First-principles data

When Sr3PtO4 [I4/mmm] (on the lattice of Ba3PtO4) is calculated with hybrid DFT (HSE06), the calculated direct gap Eg,dir is 3.499 eV. When orthorhombic Cd2ZnSSe2 [#44] is calculated with HLE16, the calculated direct gap Eg,dir is 2.084 eV. We ran TPSSh on orthorhombic Ag2GeS3 [#36] and found that its calculated direct gap Eg,dir is 1.433 eV. As measured, it has a smallest direct gap of 2.13 eV (powder, UV-vis diffuse reflectance). When trigonal LiI [#164] is calculated with rev-vdW-DF2, the calculated direct gap Eg,dir is 3.939 eV. When LiI (rock salt, Fm-3m) is measured, the band gap is 6.1 eV (mostly low-temperature values). When monoclinic ScYTa2O8 [#3] is calculated with DFT (r2SCAN), the calculated direct gap Eg,dir is 4.760 eV. We ran rMS-RPBEl on hexagonal AgCuAl2O4 [#187] and found that its calculated direct gap Eg,dir is 2.147 eV. When tetragonal ordered CdS0.2Te0.8 [#119] is calculated with r²SCAN50, the calculated direct gap Eg,dir is 3.737 eV. When tetragonal ordered Zn2AsI0.5Br0.5 [#82] (+1.6% biaxial strain in the (100) plane) is calculated with DFT (r2SCAN), the calculated direct gap Eg,dir is 1.682 eV. We ran PBEsol+D3 on orthorhombic ordered Mg0.5Cd0.25Zn0.25O [#47] and found that its calculated direct gap Eg,dir is 1.071 eV. We ran hybrid DFT (HSE06) on tetragonal YSc2InN4 [#123] (+2% biaxial strain in the (001) plane, other dimensions held) and found that its calculated direct gap Eg,dir is 1.071 eV. When hawleyite (CdS) (+1.5% uniaxial strain along [111], other dimensions held) is calculated with DFT (r2SCAN), the calculated direct gap Eg,dir is 1.474 eV. In experiments on unstrained CdS (F-43m), the band gap is 2.5 eV. We ran DD-RSH-CAM on Na2AcScSe4 [P2/m] and found that its calculated direct gap Eg,dir is 3.066 eV. We ran r²SCANh+SOC on rhombohedral SnWS4 [#160] and found that its calculated direct gap Eg,dir is 1.292 eV. We ran hybrid DFT (HSE06) on monoclinic ordered Sc0.25In0.5Ga0.25N [#12] (+1.5% biaxial strain in the (010) plane) and found that its calculated direct gap Eg,dir is 2.134 eV. When monoclinic NaHF [#12] is calculated with DFT (r2SCAN), the calculated direct gap Eg,dir is 7.152 eV. We ran CAM-B3LYP on monoclinic Ga3PAsSb [#8] (on the lattice of Al3PAsSb) and found that its calculated direct gap Eg,dir is 3.459 eV.